At the PET-MAD-S 1.6 (machine-learned potential) level, Al2GaSb3 (space group I-4m2) shows a second-order elastic constant C44 of 35.17 GPa, a ν_H of 0.274, a H_V (empirical estimate) of 4.037 GPa, a longitudinal wave velocity of the polycrystalline aggregate of 4.318 km/s, a transverse elastic wave velocity in the polycrystal of 2.408 km/s and a θ_D from elastic constants of 258.8 K.

Experiment gives CuTaN2 (R-3m) a band gap of 1.5 eV (delafossite, powder, diffuse reflectance). According to GGA-PBEsol, delafossite-type copper tantalum nitride has a calculated energy band gap of 0.44 eV.

At the GGA-PBEsol level, PbTiO2S (space group P4/mmm) (at 2.5 GPa) shows a relative change in volume ΔV/V_0 of -1.978 %.

At the PET-OMAD-S (machine-learned potential) level, Si2TaZr (space group Pmm2) (remark: doubtful: it relaxed to a cell whose proportions differ from the given one's by over 8%) shows a heat of formation of -0.45 eV/atom.

According to GGA-PBEsol, N4Nb3Ta (space group R-3m) has a cell volume per atom of 10.5 Å³ per atom.

According to HSE06, a sheet of Sb2S3 (+2% uniaxial strain in its plane, at right angles to a shortest lattice vector) has a calculated energy band gap of 1.84 eV.

At the rVV10 level, Mo3S6Te2V (space group Pm) shows a calculated energy band gap of 0.00 eV.

At the GGA-PBEsol level, CsF6RbSn (space group P-3m1) (P-3m1 ordering, 100% unlike pairs) shows a calculated density of 4.614 g cm⁻³, an average nearest-neighbor distance of 2.221 Å, a cell parameter a of 6.181 Å and a length of lattice vector c of 9.812 Å.

At the PBE+D3(BJ) level, Hf3ZrS8 (space group P2/m) shows a hole effective mass m_h* harmonically averaged over directions of 0.642 m_0.

At the r²SCAN level, TiTaSiGe (space group Pmmm) shows a longest Ta–X distance (X = first-shell neighbor) of 2.966 Å.

According to GGA-PBE, Cu2S (copper(I) sulfide) (space group F-43m) (lattice parameters set to Cu2Se values) (remark: doubtful) has a DOS near E_F (about ±0.2 eV) of 0.104 states/eV per atom.

At the GGA-PBEsol level, a 2D slab of Ge3O9Sb2 (uniaxial ΔL/L_0 = +1% along the in-plane direction orthogonal to a shortest lattice vector) shows an ionisation energy of 6.44 eV.

At the GFN1-xTB (tight binding) level, NbS2Se2W (space group P-6m2) (remark: without LO-TO splitting) shows a highest Γ-point phonon frequency of 433 1/cm.

When Co3O4 (Fd-3m) is measured, the density is 6.07 g/cm³ (288 to 298 K) and a = 8.084 Å (cubic). At the GGA-PBEsol level, Co3O4 (tricobalt tetroxide) (space group Fd-3m) shows a calculated density of 6.313 g cm⁻³, an average nearest-neighbor distance of 1.897 Å, a cell parameter a of 7.972 Å and an average distance from the Co site to its 4 nearest neighbors of 1.899 Å.

At the PET-OMAD-S (machine-learned potential) level, Cd2Sb2O7 (cadmium pyroantimonate) (space group Fd-3m) (+2% axial strain in the [001] direction) shows a strain-induced change in total energy of 2.955 meV per atom and a tension-positive uniaxial stress of 3.864 GPa.

At the PBE+U level, tetragonal rutile vanadium dioxide (ISPIN = 1) (remark: doubtful: it includes the strain energy of another functional's geometry) shows a ΔE with respect to the FM-initialized state of 481.8 meV per V atom.